DFT results

SevenNet-l3i5 (machine-learned potential) run on ordered PbS₀.₅Te₀.₅ (space group R3̄m, No. 166) finished: volume per atom = 31.0 Å^3/atom
hybrid DFT (HSE06) run on Ti₄CoAl₃ (space group Cm, No. 8) finished: volume per atom = 15.3 Å^3/atom
DFT (PBEsol) run on Pb₃CdSe₄ (space group I4/mmm, No. 139) finished: volume per atom = 26.8 Å^3/atom
DFT (r2SCAN) run on ordered ScP₀.₅Sb₀.₅ (space group P6₃/mmc, No. 194) finished: volume per atom = 22.0 Å^3/atom
hybrid DFT (HSE06) run on Ca₂Ir₄ZnGe₃ (space group P4̄m2, No. 115) finished: volume per atom = 17.8 Å^3/atom
DFT (r2SCAN) run on AgSbSe (space group Pnma), +0.8% uniaxial strain along [001] finished: volume per atom = 29.5 Å^3/atom
EAM (force field) run on PtNiCu₂Al₆ (space group P3m1, No. 156), under biaxial strain of +0.5% in the (0001) plane finished: volume per atom = 16.0 Å^3/atom
rVV10 run on ordered CaCd₀.₅Zn₀.₅OS (space group P3m1, No. 156) finished: volume per atom = 18.8 Å^3/atom
hybrid DFT (HSE06) run on V₃Nb₇ (space group C2/m, No. 12) finished: volume per atom = 16.5 Å^3/atom
DFT (LDA) run on MoMnIrGe (space group F4̄3m, No. 216) finished: volume per atom = 13.5 Å^3/atom
PET-MAD-S 1.6 (machine-learned potential) run on β-gallium(III) selenide (space group Cc, No. 9), under uniaxial strain of +2% in the [001] direction finished: volume per atom = 25.5 Å^3/atom; vs lab value: unstrained Ga2Se3 (Cc): volume 24.56 Å³/atom (diffraction)
DFT (PBEsol) run on SrFe₂Se₆ (space group P3̄1m, No. 162), at 0.5 GPa (remark: doubtful: the cell's symmetry or starting geometry may have kept it from a lower structure) finished: volume per atom = 22.3 Å^3/atom